Within optB88-vdW, cubic cadmium difluoride is found to have a calculated bandgap energy of 2.97 eV. As measured, it has a band gap of 8.0 eV (cubic fluorite).
Within DFT (PBE), Li2WO3(TeO3) [P21/c] is found to have a formation energy of -1.88 eV atom⁻¹.
Within optB88-vdW, BaFeO10Si4 [P4/ncc] is found to have a local spin moment on Fe of 3.32 μB.
BaIrO3 (barium iridium trioxide) [Pm-3m] was studied in LAK, where its cell volume per atom equals 13.6 Å³ per atom. Experiment gives it a volume of 13.79 Å³/atom (diffraction).
Within HSE06+D3, FeSi-type GaPd is found to have a lattice parameter a of 4.829 Å. Experiment gives it a = 4.88 Å (FeSi type (B20)).
Within AM05, Co2SiTi [Fm-3m] is found to have a total magnetic moment per atom of 0.46 μ_B/atom. Measurements on it find a saturation moment per atom of 0.49 μB (L2_1).
B2Co3Y [P6/mmm] was studied in r2SCANh, where its θ_Debye equals 637 K. In the lab, it shows a Debye temperature of 573 K (calorimetric, specific heat).
Within B3LYP, Pd3P2S8 (palladium thiophosphate) [P-3m1] is found to have a cell volume per atom of 29.6 Å³ per atom. As measured, it has a volume of 22.54 Å³/atom (diffraction).
rutile nickelous fluoride was studied in PET-OMATPES (a learned potential that was trained on r2SCAN), at its own relaxed structure and not DFT's, where its formation energy equals -2.25 eV atom⁻¹. As measured, NiF2 (P42/mnm) has a formation enthalpy of -651.5 kJ/mol (298 K).
A15 SnV3 [Pm-3n] was studied in DFT (PBEsol), where its cell volume per atom equals 14.7 Å³ per atom. Experiment gives it a volume of 15.39 Å³/atom (diffraction).
NaCl-type barium monoselenide was studied in PET-OMAD, harmonic, on a structure that the potential relaxed and DFT didn't, where its νTO(Γ) equals 106 1/cm. Measurements on BaSe (Fm-3m) find a zone-centre TO phonon of 100 cm⁻¹.
Within HSE06+D3, NaO6Si2V [C2/c] is found to have a local spin moment on V of 1.50 μB.
Within AM05, scheelite-type lead tungsten oxide is found to have a cell volume per atom of 15.1 Å³ per atom. Experimentally, it has a volume of 14.87 Å³/atom (1 K, diffraction).
Within DFT (r2SCAN), Ba2S4Zr [I4/mmm] is found to have a lattice parameter a of 4.982 Å and a c lattice constant of 15.824 Å. Experiment gives it a = 4.854, c = 15.911 Å (single crystal, 100 K, single-crystal X-ray diffraction).
Within vdW-DF-cx, lanthanum orthoferrite (LaFeO3) is found to have a local spin moment on Fe of 2.46 μB. In the lab, it shows an ordered moment of 4.6 μB (orthorhombic perovskite, for Fe).
perovskite terbium manganite was studied in rVV10 (remark: 4f moments left out), where its local spin moment on Mn equals 3.00 μB. Measurements on it find an ordered moment of 3.95 μB (for Mn, the largest moment in an elliptical cycloid, at 12 K, by neutron diffraction, on a powder).
Within r2SCAN+D3, CaB4O7 (calcium tetraborate) [P21/c] is found to have a cell volume per atom of 9.7 Å³ per atom.
Within revTPSS, L12 Rh3Zr [Pm-3m] is found to have a formation energy of -0.69 eV atom⁻¹.
Within optB86b-vdW, Tl2O3 (dithallium trioxide) [Ia-3] is found to have a lattice parameter a of 10.680 Å. Measurements on it find a = 10.59 Å (D5_3 (bixbyite type), diffraction).
Within B3LYP, beta-gallium monosulfide [P63/mmc] (remark: it relaxed far from the starting structure) is found to have a formation energy of -0.80 eV atom⁻¹. In experiments on it, the formation enthalpy is -209.2 kJ/mol, or -1.084 eV/atom (hexagonal, 298 K).
Within HSE06+D3, Hg3S4Tl2 [C2/c] is found to have a cell volume per atom of 24.6 Å³ per atom. As measured, it has a volume of 25.07 Å³/atom (293 K, diffraction).
brucite MDH was studied in optB88-vdW, where its rigidity modulus μ of the isotropic aggregate equals 39.5 GPa, its tensile modulus (isotropic) equals 94.6 GPa, its aggregate Poisson's ratio equals 0.198, its C11 equals 161 GPa, its C12 equals 45.5 GPa and its C13 equals 13.2 GPa. Experiment gives Mg(OH)2 (P-3m1) a shear modulus of 33.4 GPa (Brillouin elastic constants), a C11 of 156.7 GPa (brucite, trigonal, single crystal, 300 K, Brillouin scattering), a C12 of 44.4 GPa (brucite (CdI2-type, trigonal), single crystal, 300 K, Brillouin spectroscopy) and a C13 of 12 GPa (brucite, trigonal, single crystal, 300 K, Brillouin scattering).
Ag2KS3Sb [P-1] was studied in AM05, where its lattice parameter a equals 6.734 Å, its length of lattice vector b equals 9.402 Å, its c lattice constant equals 10.914 Å, its angle between the b and c axes equals 91.32 degrees, its unit cell parameter beta equals 92.56 degrees and its unit cell angle ∠(a, b) equals 90.12 degrees.
rutile zinc(II) fluoride was studied in DFT (r2SCAN), where its lattice parameter a equals 4.705 Å and its c lattice constant equals 3.128 Å. As measured, it has a = 4.703, c = 3.133 Å (tetragonal).